Calculated properties

| Crystal | Space group | System | Theory | Remark | Result | experiment |
|---|---|---|---|---|---|---|
| Al5 Nb1 | P6322, hexagonal | -1.6% uniaxial strain along [0001] | PET-MAD-S 1.6 (machine-learned potential) | without LO-TO splitting | ω_max(Γ) 377 cm⁻¹ | - |
| Co2 Fe1 Mn1 Ni4 | Pmm2, orthorhombic | +1% uniaxial strain along [001] | DFT (PBEsol) | - | DOS near E_F (about ±0.2 eV) 1.083 states/eV per atom; spin polarization near the Fermi level -5.83 %; max. atomic spin moment m_s 2.738 μ_B; elastic strain energy 0.551 meV/atom; σ (uniaxial, tension positive) 1.736 GPa | - |
| C1 N1 Nb2 | P4/nmm, tetragonal | - | DFT (PBE) | - | DOS near E_F (about ±0.2 eV) 0.432 states/eV per atom | - |
| vanadium carbide (VC) | P-6m2, hexagonal | -2% biaxial strain in the (0001) plane | r2SCAN meta-GGA | - | cell volume per atom 9.0 Å³ per atom | unstrained VC (Fm-3m): volume 9.14 Å³/atom (diffraction) |
| niobium arsenide (NbAs) | I41md, tetragonal | - | PET-OMAD-S (machine-learned potential) | - | bulk modulus B_0 155 GPa | bulk modulus 179.6 GPa (tetragonal, powder, 300 K, high-pressure XRD) |
| Cu2 Pb1 Se5 Sn1 | P3m1, trigonal | - | r2SCAN meta-GGA | doubtful: it includes the strain energy of another functional's geometry | ΔH_f -0.23 eV per atom | - |
| Sr2HfSnO6 | P4/mmm | at 4 GPa | PET-OMAD-S (machine-learned potential) | - | cell volume per atom 13.2 Å³ per atom | - |
| Ti2 W5 | Fmmm, orthorhombic | +2% uniaxial strain along [100] | EAM (force field) | - | cell volume per atom 16.5 Å³ per atom | - |
| Mo1 S1 Se1 | P-6m2, hexagonal | +2.25% shear strain between [11-20] and [1-100] | GFN1-xTB (tight binding) | - | minimum optical phonon frequency ω_min at the Γ point (imaginary modes negative) 18.16 cm⁻¹ | - |
| Hf2 S1 Se5 Zr1 | P3m1, trigonal | +0.5% uniaxial strain along [0001] | r2SCAN+rVV10 | - | minimum optical phonon frequency ω_min at the Γ point (imaginary modes negative) 17.60 cm⁻¹ | - |
| Hg1 Nd2 O6 Sn1 | P4/mmm, tetragonal | - | MS2 | - | magnetic moment 0.66 μB per atom | - |
| indium phosphide (InP) | - | -0.75% uniaxial strain along [110] | DFT (PBEsol) | without LO-TO splitting | ω_max(Γ) 297 cm⁻¹ | InP (F-43m): highest zone-centre phonon 304 cm⁻¹ (at room temperature, by Raman scattering, on a single crystal) |
| Hg1 Se1 Te7 Zn7 | Pm, monoclinic | +2% uniaxial strain along [001] | DFT (PBE) | - | electron effective mass 0.06 m0 | - |
| In1 N3 Sc1 Y1 | C2/m, monoclinic | +2.25% shear strain between [010] and [001] | r2SCAN meta-GGA | - | calculated E_g (direct) 1.914 eV | - |
| Ge1 Si3 | P-4m2, tetragonal | - | DFT (PBEsol) | without LO-TO splitting | ω_max(Γ) 485 cm⁻¹ | Si0.75Ge0.25 (diamond-type random alloy, Fd-3m): highest zone-centre phonon 502 cm⁻¹ (film, 300 K, Raman scattering) |
| Ga2 In2 Se3 Te1 | Cm, monoclinic | +1% biaxial strain in the (100) plane | HSE06@PBE | - | calculated E_g (direct) 0.534 eV | - |